Simulation summary

r2SCAN+rVV10 gives RuCrSr2O6 (Fm-3m) a largest local moment of 2.12 μ_B, a net magnetization of 0.00 T and an energy gain of the FM state over the most stable alternative spin configuration of -340 meV per magnetic atom.
DFT-PBEsol gives Ag4Cl5F3 (Pm) a formation energy per atom of -0.6 eV atom⁻¹.
r2SCAN+rVV10 predicts that NiLa5Se4 (R-3m) has a formation energy per atom of -1.8 eV atom⁻¹.
harmonic phonons (r2SCAN+U, with PBEsol+U's Born charges) predicts that Sr2CoSi2O7 (P-421m) has a r2SCAN+U frequency of the lowest zone-center optical mode (imaginary reported as negative) of 72 cm⁻¹, a highest Γ-point phonon frequency without LO-TO splitting (r2SCAN+U) of 1010 cm⁻¹, a lowest phonon frequency at cell-doubling wave vectors (r2SCAN+U, negative if imaginary) of 58 cm⁻¹, a r2SCAN+U most negative phonon frequency (0 if no imaginary modes) of 0 cm⁻¹, an upper limit of the r²SCAN+U phonon spectrum of 1064 cm⁻¹ and an average vibrational frequency from r2SCAN with a Hubbard U correction of 415 cm⁻¹.
r2SCAN+rVV10 predicts that NdLi7C2 (P4/mmm) (remark: 4f moments left out) has a largest local moment of 0.03 μ_B, a net magnetization of 0.03 T, an absolute value of the spin polarization at EF of 1 % and an energy gain of the FM state over the most stable alternative spin configuration of 31 meV per magnetic atom.
DFT (r2SCAN) predicts that Cd2Os(CN)6 (cadmium hexacyanoosmate(II)) (R-3) has a V/N of 19 Å3/atom.
Experimentally, TiBr3 (phase not stated) has a density of 4.24 g/cm³ (293 K, pycnometry) and a cohesive energy of 3.41 eV per atom (heats of formation). r2SCAN+rVV10 gives beta-TiBr3 (P63/mcm) a mass per unit volume of 4.23 g cm⁻³, a formation energy with respect to competing phases of -82 meV/atom and a cohesive energy (E_coh) of 3.78 eV atom⁻¹.
As measured, LaN (Fm-3m) has a volume of 18.62 Å³/atom (diffraction). DFT-PBE predicts that rock-salt lanthanum nitride has a V/N of 19 Å3/atom.